When a neutral Ga monovacancy (site 5 of 5) in Ga5InN6 (space group P3m1) (supercell of 36 atoms) is calculated with DFT-HSE06, the calculated energy separation between the highest filled and lowest empty states is 0.713 eV, the net spin magnetic moment per cell is 2.999 μ_B and the maximum local spin moment is 0.530 μ_B.
When a sheet of Mo3ReS8 is calculated with rev-vdW-DF2, the formation energy per atom is -0.83 eV atom⁻¹.
When IrPt (space group P4/mmm) is calculated with DFT-PBE, the ρ_0λ along c is 3.642 10⁻¹⁶ Ω m².
We ran SevenNet-l3i5 (machine-learned potential) on GeHfN2O(0 1 0) (space group Cc) (slab thickness = 9.3 Å) and found that its surface energy γ is 1.21 J/m².
We ran HSE06@PBE on yttrium orthoniobate(0 0 1) (space group P2/c) (slab thickness = 10.5 Å) and found that its electron affinity χ is 2.83 eV.
When a 2D slab of BiSbSe2Te (space group R3m) (2 ML) is calculated with PBE+D3(BJ), the calculated E_g is 0.56 eV. As measured, bulk BiSbSe2Te (alloy, R-3m) has a band gap of 0.26 eV (5 K, onset of infrared transmittance).
We ran DFT-PBE on cobalt metal(1 1 0) (space group Fm-3m) (slab thickness = 6.1 Å) and found that its work function φ is 3.51 eV. In experiments on Co (fcc, Fm-3m), the work function is 5 eV.
We ran DFT-r2SCAN on ordered Zr0.5Ti0.5Si(0 1 0) (space group P2_1/m) (slab thickness = 5.5 Å) and found that its average DOS within approximately ±0.2 eV of the Fermi level is 0.457 states/eV per atom.
When Au2Cu(0001) (space group P-3m1) (slab thickness = 13.2 Å) is calculated with DFT (LDA) (remark: doubtful: the k-mesh, or the interpolation on it, may be too coarse), the average DOS within approximately ±0.2 eV of the Fermi level is 0.288 states/eV per atom.
We ran DFT-PBE on FeNi2Pt(1 1 0) (space group Pmmm) (slab thickness = 6.4 Å) and found that its work function φ is 5.11 eV.
We ran r2SCAN+D3(BJ) on MoReS8TiW (space group Pmm2) and found that its average DOS within approximately ±0.4 eV of the Fermi level is 0.360 states/eV per atom and its mixing energy relative to TiMo2ReS8 and TiW2ReS8 in the Pmm2 structure is 2.279 meV atom⁻¹.
We ran HSE06@PBE on ordered Mg0.5Cd0.5S(11-20) (space group P3m1) (slab thickness = 6.0 Å) and found that its electron affinity χ is 3.20 eV.
We ran AM05 on a (001) film of TiSi (about 10 Å thick, with Al for the outermost Si) and found that its work function φ is 3.90 eV.
We ran DFT-PBEsol on Si on the Al site in rocksalt aluminium arsenide (1 out of 16) and found that its average DOS within approximately ±0.4 eV of the Fermi level is 0.373 states/eV per atom.
When Al2Co(0 0 1) (space group I4/mmm) (slab thickness = 4.1 Å) is calculated with PET-OMat-S (machine-learned potential), the surface energy γ is 1.28 J/m².
We ran HSE06+D3(BJ)-ATM on CdO6Ti2Zn (space group R3) and found that its calculated E_g is 4.77 eV.
We ran DFT-PBEsol on caesium triiodide(0 0 1) (space group Pnma) (slab thickness = 5.0 Å) and found that its surface energy γ is 0.09 J/m².
We ran WC on C2ScV (space group R-3m) and found that its average DOS within approximately ±0.2 eV of the Fermi level is 0.222 states/eV per atom.
We ran HSE03 on AlGaO3 (space group R3c) (remark: doubtful: it includes the strain energy of another functional's geometry) and found that its mixing energy relative to Al2O3 and Ga2O3 in the R-3c structure is 6.145 meV atom⁻¹.
When Cr on the Mo site (next to 3 S and 3 Se) in ordered MoS1.5Se0.5 (space group P3m1) (12.5% Cr substitution) is calculated with SCAN (remark: doubtful), the calculated largest energy gap near the Fermi level is 0.794 eV and the calculated energy separation between the highest filled and lowest empty states is 0.794 eV. When MoS1.5Se0.5 (alloy, P63/mmc) is measured, the optical gap is 1.79 eV (1 layer, photoluminescence).
When AsB2N (space group P3m1) is calculated with AM05, the average DOS within approximately ±0.4 eV of the Fermi level is 0.063 states/eV per atom.
When Co2Fe3Ni(1 1 0) (space group P4/mmm) (slab thickness = 4.0 Å) is calculated with DFT-PBEsol, the average nearest-neighbor distance ⟨d_NN⟩ is 2.350 Å, the slab thickness between the outermost nuclei is 2.129 Å and the minimum nearest-neighbour distance is 2.345 Å.
When pseudobrookite magnesium dititanate is calculated with vdW-DF2, the calculated E_g is 2.78 eV. In the lab, it shows a band gap of 3.6 eV (298 K).
We ran DFT (LDA) on the (10-10) surface of ZnTe (space group P63mc) (7.4 Å film) (remark: doubtful: it includes the strain energy of another functional's geometry) and found that its surface energy γ is 0.49 J/m². As measured, ZnTe (F-43m) has a surface energy of 0.56 J/m² ((110) face, fracture energy, fracture experiments).
We ran DFT-PBEsol on ordered GaP0.4As0.6(0 1 0) (space group Cm) (slab thickness = 5.9 Å) and found that its surface energy γ is 0.80 J/m².
When chalcopyrite silver gallium disulfide is calculated with PET-OMAD-S (machine-learned potential), the cell volume per atom is 21.0 Å3/atom. As measured, AgGaS2 (I-42d) has a volume of 21.30 Å³/atom (diffraction).
When a (100)-oriented film of CoRh (film thickness ca. 8 Å, {0001} surface in the underlying hexagonal setting, Al substitution at the outermost Co positions) is calculated with DFT-PBEsol, the work function φ is 4.91 eV.
We ran DFT-PBEsol on a neutral Si interstitial in ordered Si0.375Ge0.625 (space group P-43m) (32-atom supercell, Si-rich conditions) (remark: doubtful: it includes the strain energy of another functional's geometry) and found that its defect formation enthalpy ΔH_f is 3.53 eV.
When Cl on the Te site (site 3 of 3) in ordered Sb2S1.5Te1.5 (space group P1) (1 out of 9) is calculated with optB88-vdW (remark: doubtful: it includes the strain energy of another functional's geometry), the energy of substitution is -0.68 eV.
When a neutral C interstitial in MoN3TaW (space group R3) (24-atom supercell, elemental reference states) is calculated with DFT-PBE, the defect formation enthalpy ΔH_f is 3.72 eV.
We ran DFT-PBEsol on Sb on the Ge site in GeO8Si2Sn (space group Cmmm) (1 out of 4) (remark: doubtful) and found that its energy of substitution is 3.02 eV.
When AsBrCuGa (space group R3m) is calculated with DFT-PBE, the cell volume per atom is 24.3 Å3/atom.